| Crystal | Space group | System | Functional | Remark | Result | lab value |
|---|---|---|---|---|---|---|
| PtPdSi2 | Pmn21, orthorhombic | +1% (010) biaxial strain | r2SCAN | - | atomic volume 15.1 Å³/atom | - |
| HgSiBi2 | P3m1 | - | PBEsol | - | density of states within about 0.2 eV of the Fermi energy 0.514 states/eV per atom; mean magnitude of the group velocity on the Fermi surface 4.563 10⁵ m/s | - |
| CrVO3 | R3c, rhombohedral | - | r2SCAN | - | atomic volume 9.8 Å³/atom | - |
| NbWMo2Se8 | P-6m2, hexagonal | -1.5% strain applied along the [1-100] axis | GFN1-xTB (tight binding) | doubtful: it relaxed to a cell whose proportions differ from the given one's by over 8% | atomic volume 18.8 Å³/atom | - |
| KAs4O6I | P6/mmm, hexagonal | - | PBEsol | - | atomic volume 18.5 Å³/atom | volume 18.45 Å³/atom (diffraction) |
| Ge3Si | P3m1 | -1.5% biaxial strain in the (0001) plane | PBEsol | - | strain energy per atom 6.062 meV atom⁻¹; average in-plane stress (σ_xx + σ_yy)/2 (tensile > 0) -2.978 GPa | - |
| cubic Li2S | - | - | PBE | - | lowest optical phonon frequency at Γ (imaginary shown as negative) 321.2 cm-1; ε_∞ (isotropic average) 3.887 | - |
| cubic perovskite BaRuO3 | Pm-3m | - | PBEsol | - | magnetization M 0.23 μ_B/atom | saturation moment per atom 0.16 μB (3C cubic perovskite) |